Calculated properties

MgSn2I6 (C2/m)
functional: DFT-HSE06
remark: doubtful: it includes the strain energy of another functional's geometry
heat of formation: -0.82 eV/atom

K2UO4 (Cmmm, #65)
functional: MACE-MPA-0 (machine-learned potential)
heat of formation: -2.75 eV/atom
measured: K2UO4 (I4/mmm): formation enthalpy = -1920.7 kJ/mol (298.15 K, solution calorimetry)

CsNiBr3 (P6_3/mmc, #194)
functional: WC
remark: doubtful: it includes the strain energy of another functional's geometry
heat of formation: -1.24 eV/atom

Cr7S8 (C2/m, #12)
functional: DFT-r2SCAN
remark: not the ground state; doubtful: it includes the strain energy of another functional's geometry
heat of formation: -0.80 eV/atom

Mg3OSe2 (Immm)
functional: DFT-HSE06
heat of formation: -1.60 eV/atom

Li5Ge (R32, #155)
functional: WC
remark: doubtful: it includes the strain energy of another functional's geometry
heat of formation: -0.21 eV/atom

ZnInGaSe2Te2 (C2, #5)
functional: DFT-HSE06
remark: doubtful: it includes the strain energy of another functional's geometry
heat of formation: -0.61 eV/atom

Ag2GeS2Te (Cmc2_1, #36)
functional: DFT-r2SCAN
heat of formation: -0.22 eV/atom

ZrTi5C4 (P3m1, #156)
functional: DFT-HSE06
heat of formation: -0.83 eV/atom

BaCa3O4 (Cmmm, #65)
functional: r2SCAN+rVV10
remark: doubtful: it includes the strain energy of another functional's geometry
heat of formation: -3.09 eV/atom

TiPtAg2 (P2_1/m, #11)
functional: DFT-PBEsol
heat of formation: -0.35 eV/atom

PtNi (Pmmn, #59)
functional: DFT (LDA)
remark: doubtful: it includes the strain energy of another functional's geometry
heat of formation: -0.01 eV/atom
measured: PtNi (P4/mmm): formation enthalpy = -19 kJ/mol (298 K, calorimetry)

MgSe2 (P-3m1)
functional: MACE-MPA-0 (machine-learned potential)
remark: doubtful: it includes the strain energy of another functional's geometry
heat of formation: -0.40 eV/atom

CsRbLi4As2 (Pmm2, #25)
functional: WC
heat of formation: -0.65 eV/atom

CdFe3O4 (R-3m, #166)
functional: DFT-HSE06
remark: doubtful: it includes the strain energy of another functional's geometry
heat of formation: -1.27 eV/atom

Fe2ZnGa (I4/mmm, #139)
functional: SCAN+rVV10
remark: doubtful: it includes the strain energy of another functional's geometry
heat of formation: -0.11 eV/atom